Calculated properties

We ran DFT-r2SCAN on N11Na3V6 [P4bm, no. 100] ([100] axis strained by -3%, remaining dimensions unchanged) and found that its theoretical band gap is 1.09 eV.
When an isolated sheet of antimony telluride is calculated with rSCAN, the theoretical band gap is 0.86 eV.
When Al5CuMoW [P4/mmm, no. 123] (shear strain of +2.25% between the [110] and [001] directions) is calculated with DFT (LDA), the theoretical band gap is 0.00 eV.
As measured, CrGe3La (hexagonal, P63/mmc) has a band gap of 0 eV (metallic, no gap). We ran LDA (VWN) on CrGe3La [P63/mmc, no. 194] (ISPIN = 1) and found that its theoretical band gap is 0.00 eV.
Experimentally, GaAs (F-43m) has a band gap of 1.4 eV (300 K). When wurtzite gallium arsenide is calculated with DFT-HSE06, the theoretical band gap is 1.01 eV.
When BaZrO3 (Pm-3m) is measured, the band gap is 5.3 eV (cubic perovskite). We ran WC on cubic BaZrO3 [Pm-3m] and found that its theoretical band gap is 3.13 eV.
When Co9Ta2W [R3m, no. 160] (+0.75% uniaxial strain parallel to [0001]) is calculated with vdW-DF-cx, the theoretical band gap is 0.00 eV.
In experiments on Mg0.5Zn0.5O (alloy), the band gap is 4.5 eV (film). We ran HSE06@PBE on MgZnO2 [R3m] (+1.6% biaxial strain in the (0001) plane) and found that its theoretical band gap is 3.28 eV.